First-principles data

1. PdCuPtSn (F-43m): SevenNet-l3i5 (machine-learned potential) (remark: without LO-TO splitting) highest phonon wavenumber at q = 0 (without LO–TO splitting) 167 1/cm
2. ordered InP$_{0.5}$As$_{0.5}$ (P$\bar{4}$m2, #115): revTPSS (remark: without LO-TO splitting) highest phonon wavenumber at q = 0 (without LO–TO splitting) 291 1/cm
3. CaLi$_{2}$ (I4/mmm, #139): DFT-PBEsol (remark: without LO-TO splitting) highest phonon wavenumber at q = 0 (without LO–TO splitting) 301 1/cm
4. hexagonal molybdenum ditelluride, (0001)-plane biaxial strain: +4.5%: DFT (LDA) (remark: without LO-TO splitting) highest phonon wavenumber at q = 0 (without LO–TO splitting) 286 1/cm [experimental value: unstrained MoTe2 (P63/mmc): highest zone-centre phonon = 290 cm⁻¹ (micro-Raman)]
5. ordered Al$_{0.2}$Sc$_{0.8}$N (I4/m, #87): DFT-r2SCAN (remark: without LO-TO splitting) highest phonon wavenumber at q = 0 (without LO–TO splitting) 610 1/cm
6. Al4PAs2Sb (Pmm2), on the lattice of Ga4PAs2Sb: MACE-MPA-0 (machine-learned potential) (remark: without LO-TO splitting) highest phonon wavenumber at q = 0 (without LO–TO splitting) 380 1/cm
7. tetragonal silicon disulfide: PBE+D3 (remark: without LO-TO splitting) highest phonon wavenumber at q = 0 (without LO–TO splitting) 535 1/cm [experimental value: SiS2 (bulk chain structure of edge-sharing tetrahedra, Ibam): highest zone-centre phonon = 630 cm⁻¹ (Raman)]
8. lanthanum disilicate (P2$_{1}$/m, #11), (001)-plane biaxial strain: +1.5%: DFT-PBEsol (remark: without LO-TO splitting) highest phonon wavenumber at q = 0 (without LO–TO splitting) 987 1/cm
9. Ga2AlP3 (I-4m2): PET-MAD-S 1.6 (machine-learned potential) (remark: without LO-TO splitting) highest phonon wavenumber at q = 0 (without LO–TO splitting) 442 1/cm
10. Ni3TeO6 (R3): DFT-PBEsol (remark: not the ground state; without LO-TO splitting) highest phonon wavenumber at q = 0 (without LO–TO splitting) 571 1/cm [experimental value: highest zone-centre phonon = 693 cm⁻¹ (single crystal, 4 K, polarized Raman)]
11. ordered Si$_{0.5}$Sn$_{0.5}$ (Fmmm, #69): AM05 (remark: without LO-TO splitting) highest phonon wavenumber at q = 0 (without LO–TO splitting) 417 1/cm
12. ScYN$_{2}$ (P3m1, #156): DFT-PBEsol (remark: without LO-TO splitting) highest phonon wavenumber at q = 0 (without LO–TO splitting) 547 1/cm
13. delafossite silver indium oxide: MACE-MPA-0 (machine-learned potential) (remark: without LO-TO splitting) highest phonon wavenumber at q = 0 (without LO–TO splitting) 522 1/cm [experimental value: highest zone-centre phonon = 614 cm⁻¹ (3-layer polytype, powder, Raman)]
14. Hg$_{3}$ZnS$_{2}$Se$_{2}$ (P3m1, #156): MACE-MPA-0 (machine-learned potential) (remark: without LO-TO splitting) highest phonon wavenumber at q = 0 (without LO–TO splitting) 260 1/cm
15. NiSi2 (Fm-3m), -2% uniaxial strain along [001]: PET-OMAD-S (machine-learned potential) (remark: without LO-TO splitting) highest phonon wavenumber at q = 0 (without LO–TO splitting) 341 1/cm
16. NbTe2 (R3m): r2SCAN+rVV10 (remark: without LO-TO splitting) highest phonon wavenumber at q = 0 (without LO–TO splitting) 237 1/cm [experimental value: NbTe2 (monoclinic distorted 1T, C2/m): highest zone-centre phonon = 254.1 cm⁻¹ (Raman spectroscopy)]
17. InGa$_{2}$As$_{3}$ (I$\bar{4}$m2, #119): PET-OMAD-S (machine-learned potential) (remark: without LO-TO splitting) highest phonon wavenumber at q = 0 (without LO–TO splitting) 246 1/cm
18. Zn$_{2}$Ga$_{2}$O$_{5}$ (P6$_{3}$/mmc, #194): SevenNet-l3i5 (machine-learned potential) (remark: without LO-TO splitting) highest phonon wavenumber at q = 0 (without LO–TO splitting) 619 1/cm
19. CaFe$_{2}$P$_{2}$ (I4/mmm, #139): PET-OMat-S (machine-learned potential) (remark: without LO-TO splitting) highest phonon wavenumber at q = 0 (without LO–TO splitting) 413 1/cm
20. ScYGa2N4 (R3m): MACE-MPA-0 (machine-learned potential) (remark: without LO-TO splitting) highest phonon wavenumber at q = 0 (without LO–TO splitting) 583 1/cm
21. half-Heusler TaFeSb: MACE-MPA-0 (machine-learned potential) (remark: without LO-TO splitting) highest phonon wavenumber at q = 0 (without LO–TO splitting) 189 1/cm
22. Cu3N (Pm-3m), -1.2% uniaxial strain along [001]: DFT-PBEsol (remark: without LO-TO splitting) highest phonon wavenumber at q = 0 (without LO–TO splitting) 727 1/cm [experimental value: Cu3N (cubic anti-ReO3, Pm-3m): highest zone-centre phonon = 629.1 cm⁻¹ (film, FTIR reflectivity and transmissivity)]
23. L12 PtFe$_{3}$: DFT-PBE (remark: without LO-TO splitting) highest phonon wavenumber at q = 0 (without LO–TO splitting) 270 1/cm
24. sphalerite zinc selenide: CHGNet 0.3.0 (machine-learned potential) (remark: without LO-TO splitting) highest phonon wavenumber at q = 0 (without LO–TO splitting) 160 1/cm [experimental value: highest zone-centre phonon = 205 cm⁻¹ (zinc blende, powder, 300 K, Raman scattering)]
25. Rb$_{5}$PH$_{2}$ (P4/mmm, #123): PET-OMat-S+D3(BJ) (machine-learned potential) (remark: without LO-TO splitting) highest phonon wavenumber at q = 0 (without LO–TO splitting) 652 1/cm
26. BaCaTi$_{2}$O$_{6}$ (P4/mmm, #123): DFT-PBEsol (remark: without LO-TO splitting) highest phonon wavenumber at q = 0 (without LO–TO splitting) 772 1/cm
27. β-tin, (001)-plane biaxial strain: -2%: GFN1-xTB (tight binding) (remark: without LO-TO splitting) highest phonon wavenumber at q = 0 (without LO–TO splitting) 229 1/cm [experimental value: unstrained Sn (beta-Sn, body-centred tetragonal, I41/amd): highest zone-centre phonon = 125.1 cm⁻¹ (300 K, Raman scattering)]
28. TiTaAgCu$_{2}$ (I4mm, #107): MACE-MPA-0 (machine-learned potential) (remark: without LO-TO splitting) highest phonon wavenumber at q = 0 (without LO–TO splitting) 213 1/cm
29. Sn8Ge7C (F-43m): DFT-PBEsol (remark: without LO-TO splitting) highest phonon wavenumber at q = 0 (without LO–TO splitting) 395 1/cm
30. SrAg$_{2}$Zn$_{2}$ (I4/mmm, #139): DFT (LDA) (remark: without LO-TO splitting) highest phonon wavenumber at q = 0 (without LO–TO splitting) 195 1/cm
31. Ag$_{2}$PbGeS$_{4}$ (C2/m, #12): PET-OMat-S (machine-learned potential) (remark: without LO-TO splitting) highest phonon wavenumber at q = 0 (without LO–TO splitting) 242 1/cm
32. B2 cobalt aluminide (Pm$\bar{3}$m, #221), (001)-plane biaxial strain: -1%: CHGNet 0.3.0 (machine-learned potential) (remark: without LO-TO splitting) highest phonon wavenumber at q = 0 (without LO–TO splitting) 222 1/cm